At the r2SCAN meta-GGA level, SiO2 (space group C2) (-2.4% biaxial strain in the (010) plane) (remark: without LO-TO splitting) shows a highest phonon wavenumber at q = 0 (without LO–TO splitting) of 1228 cm⁻¹. Experiment gives unstrained SiO2 (rutile (stishovite), P42/mnm) a highest zone-centre phonon of 967 cm⁻¹ (Raman scattering).
At the DFT-LDA level, rhombohedral carbon bisulfide (CS2) (space group No. 167) (at 2 GPa) (remark: without LO-TO splitting) shows a highest phonon wavenumber at q = 0 (without LO–TO splitting) of 1589 cm⁻¹. Experiment gives CS2 (Cmce) at ambient pressure a highest zone-centre phonon of 1530 cm⁻¹ (ATR infrared).
According to DFT (PBEsol), orthorhombic Y2Fe4Si3Ge (space group No. 38) (+2.4% biaxial strain in (001), no Poisson relaxation) (remark: without LO-TO splitting) has a highest phonon wavenumber at q = 0 (without LO–TO splitting) of 407 cm⁻¹.
According to DFT-LDA, stannite-type Cu2CdSiTe4 (remark: without LO-TO splitting) has a highest phonon wavenumber at q = 0 (without LO–TO splitting) of 353 cm⁻¹.